DFT results

Li2BiNbO6 (R3), biaxial ε_∥ = -1%, (0001) plane by DFT (PBEsol) → calculated energy gap 1.5 eV
TaV3O8 (Amm2), -1% uniaxial deformation along [010] by DFT (PBEsol) → net spin moment 0.3 Bohr magnetons per atom
TiTaNb2N4 (P3m1), biaxial ε_∥ = +3%, (0001) plane by r2SCAN+D3(BJ) → volume 11 Å³/atom
Mn2Fe2PtNi5 (P4mm) by r2SCAN+rVV10 → net spin moment 1.8 Bohr magnetons per atom
TaSi4C5 (Cm) by PET-OMat-S (machine-learned potential) → min. optical phonon freq. at Γ (imag. as negative) 76.00 cm^-1
YAl3O6 (R3), +2.4% uniaxial strain along [0001] by HSE06@PBE → calculated E_g^dir 7.071 eV
LaTa3O9 (C2/m) by SevenNet-0 (machine-learned potential) → volume 14 Å³/atom; vs experimental value: LaTa3O9 (Pnma): volume = 12.11 Å³/atom (diffraction)
IrAl (Pm-3m), fixed NiAl cell by DFT-LDA → compression modulus 480 GPa
NiPt (R-3m) by revPBE → electronic density of states near the Fermi level (within about 0.2 eV) 1.413 states/eV per atom, average Fermi velocity 3.399 10⁵ m/s, electron spin polarization in an energy window around E_F -68.46 %, maximum atom-resolved spin moment 0.796 μ_B; vs experimental value: Ni0.5Pt0.5 (alloy, Fm-3m): ordered moment = 0.28 μB (for Ni, magnetic diffuse neutron scattering)
ScYAl2O6 (I-42m) by DFT (PBE) → calculated energy gap 3.1 eV
ZrNbO4 (P-4m2) by DFT (PBEsol) → formation energy from the elements -3.0 eV per atom
TiWN2 (R-3m), 1.5 GPa by r2SCAN+rVV10 → electronic density of states near the Fermi level (within about 0.2 eV) 0.497 states/eV per atom, average Fermi velocity 6.192 10⁵ m/s
SnSiO4 (C2), +3% uniaxial strain along [001] by DFT (PBE) → CBM effective mass 0.66 mₑ
IrPd3Si4 (P4mm) by DFT (PBEsol) (remark: doubtful: it includes the strain energy of another functional's geometry) → formation energy from the elements -0.6 eV per atom
marcasite-type RuP2 (Pnnm) by r2SCAN+rVV10 → calculated energy gap 0.6 eV; vs experimental value: optical gap = 0.8 eV (298 K)
tetragonal PbTiO3, +1.5% axial strain along [110] at fixed cross-section by DFT (PBE) (remark: without LO-TO splitting) → maximum zone-center phonon frequency (no LO-TO splitting) 755 cm^-1; vs experimental value: unstrained PbTiO3 (tetragonal perovskite, P4mm): highest zone-centre phonon = 626.8 cm⁻¹ (ceramic, 300 K, unpolarised Raman)
Y4Sc3InN8 (P2/m) by DFT (PBEsol) → shortest center-to-vertex distance in the N coordination polyhedron 2.268 Å, maximum first-shell bond length around nitrogen 2.422 Å
GaAl5N6 (P31m), +2% biaxial strain parallel to (11-20), zero out-of-plane strain by DFT (PBE) → min. optical phonon freq. at Γ (imag. as negative) 199.3 cm^-1, direction-averaged optical dielectric constant 4.851, direction-averaged n(0) 2.203
rock-salt InSe (Fm-3m) by PBE+D3(BJ) → formation energy from the elements -0.5 eV per atom; vs experimental value: InSe (phase not stated): formation enthalpy = -28.2 kcal/mol (298 K, combustion calorimetry)
Mg4Cu4S5Se3 (R3m) by DFT (PBEsol) → formation energy from the elements -0.7 eV per atom
Ta2Si4C5Ge (P3m1) by rev-vdW-DF2 → volume 13 Å³/atom
In3Al4P3As4 (R3m), biaxial ε_∥ = -0.8%, (0001) plane by DFT (PBEsol) → volume 24 Å³/atom
NaP2BiSe6 (P2_1) by revPBE+D3(BJ) (remark: doubtful: the k-points may have missed a band edge, or a crossing of bands) → CBM effective mass 1.33 mₑ
Ba3SnTi2O9 (P4/mmm), +1.6% uniaxial deformation along [001] by DFT (PBE) → length of lattice vector a 4.075 Å, c 12.42 Å, crystal density 6.202 g/cm³, mean nearest-neighbour (NN) spacing 2.195 Å, shortest center-to-vertex distance in the Sn coordination polyhedron 2.038 Å, maximum first-shell bond length around tin 2.179 Å
Sc2Ge2Te5 (P-3m1) by LDA (VWN) → calculated E_g^dir 0.800 eV
In7P6As (R3m) by PBE+D3(BJ) → CBM effective mass 0.04 mₑ
AgAu2Sn (F-43m) by MACE-MPA-0 (machine-learned potential) → formation energy from the elements 0.0 eV per atom
TiHf2TaO8 (Pmmm) by PET-OMat-S (machine-learned potential) → min. optical phonon freq. at Γ (imag. as negative) -52.88 cm^-1
SnMoSe4 (P2/m) by rev-vdW-DF2 → length of lattice vector a 5.733 Å, cell length b 3.563 Å, c 6.908 Å, crystal density 6.251 g/cm³, mean nearest-neighbour (NN) spacing 2.582 Å, ∠(a, c) of the conventional cell 92.90 °
InGaS2 (P-6m2), 1.5 GPa by PBEsol+D3 → volume 22 Å³/atom
VSi2C2Sn (P3m1) by DFT (PBEsol) → net spin moment 0.2 Bohr magnetons per atom
B6Al2P7As (P3m1) by r2SCAN meta-GGA → volume 14 Å³/atom